Q: What does DFT-LDA give for monoclinic TaLaO4 (uniaxially strained by +1% along [010])?
A: The volume is 13 Å³/atom.
In the lab, unstrained TaLaO4 (P21/c) shows a volume of 13.58 Å³/atom (diffraction).

Q: What does PET-OMat-S (machine-learned potential) give for perovskite TaKO3 (uniaxially strained by -1.5% along [111])?
A: The volume is 13 Å³/atom.
Experimentally, unstrained TaKO3 (Pm-3m) has a volume of 12.69 Å³/atom (298 K, diffraction).

Task: estimate the DFT (PBE) result for WTiCo2O8 [Amm2, No. 38] (remark: not the ground state).
Answer: volume 13 Å³/atom

Q: What does DFT (PBE) give for TaTiGeSi3 [C2, No. 5] (-1.2% (100) biaxial strain)?
A: The volume is 15 Å³/atom.

Q: What does DFT (PBE) give for ordered Zr0.5Hf0.5O2 [P4/mmm, No. 123]?
A: The volume is 11 Å³/atom.

Q: What does PET-OMat-S (machine-learned potential) give for Al3GaIn2P6 [Cm, No. 8] (uniaxially strained by -2% along [010])?
A: The volume is 22 Å³/atom.

Task: estimate the r2SCAN meta-GGA result for RuPtCu2Al8 [C222] (-2.25% biaxial strain in the (001) plane).
Answer: volume 15 Å³/atom

Q: What does SevenNet-l3i5 (machine-learned potential) give for Ti2LaCsSe6 [P-6m2, No. 187]?
A: The volume is 26 Å³/atom.

Q: What does DFT (PBE) give for TiWO4 [Cmmm, No. 65] (uniaxially strained by +1% along [001])?
A: The volume is 11 Å³/atom.

Q: What does PET-MAD-S 1.6 (machine-learned potential) give for CdZn2S3 [R3] (+1% biaxial strain in the (0001) plane)?
A: The volume is 22 Å³/atom.

Task: estimate the MACE-MPA-0 (machine-learned potential) result for TiZr2Pb3O9 [Pm, No. 6] (-1.6% (010) biaxial strain).
Answer: volume 14 Å³/atom

Q: What does r²SCAN+D3(BJ) give for YCl [P63mc, No. 186]?
A: The volume is 26 Å³/atom.

Q: What does PET-OMAD-S (machine-learned potential) give for TiZrBa2O6 [Amm2, No. 38]?
A: The volume is 14 Å³/atom.

Q: What does DFT (PBE) give for ordered Hf0.5Ti0.5O2 [I-4m2, No. 119]?
A: The volume is 13 Å³/atom.

Q: What does PET-OMat-S (machine-learned potential) give for Mo2N [R-3m, No. 166] (-0.75% (0001) biaxial strain)?
A: The volume is 12 Å³/atom.
Experiment gives unstrained Mo2N (I41/amd) a volume of 11.76 Å³/atom (diffraction).

Task: estimate the CHGNet 0.3.0 (machine-learned potential) result for rock-salt NbC (under an applied pressure of 3 GPa).
Answer: volume 11 Å³/atom
Measurements on NbC (Fm-3m) at ambient pressure find a volume of 11.16 Å³/atom (diffraction).

Task: estimate the MACE-MPA-0 (machine-learned potential) result for AlScLa2O6 [P4/mmm, No. 123].
Answer: volume 12 Å³/atom

Q: What does DFT-LDA give for MoAsF [R3m, No. 160] (uniaxially strained by +1.5% along [1-100])?
A: The volume is 15 Å³/atom.

Q: What does PBE+D3(BJ) give for SnSSe [Cm, No. 8] (+2% (001) biaxial strain)?
A: The volume is 25 Å³/atom.

Q: What does PET-MAD-S 1.6 (machine-learned potential) give for CdGeNP [P3m1, No. 156]?
A: The volume is 18 Å³/atom.

Q: What does EAM (force field) give for CuTi [P-6m2, No. 187] (under an applied pressure of 5 GPa) (remark: doubtful: it relaxed to a cell whose proportions differ from the given one's by over 8%)?
A: The volume is 14 Å³/atom.
In experiments on CuTi (P4/mmm) at ambient pressure, the volume is 14.08 Å³/atom (diffraction).

Task: estimate the PET-OMat-S (machine-learned potential) result for Hg4SSeTe2 [P3m1].
Answer: volume 33 Å³/atom

Task: estimate the DFT (PBEsol) result for Sn4PbS5 [I4/mmm, No. 139].
Answer: volume 24 Å³/atom

Q: What does DFT (PBE) give for WZrNa2Cl6 [P-3m1, No. 164]?
A: The volume is 26 Å³/atom.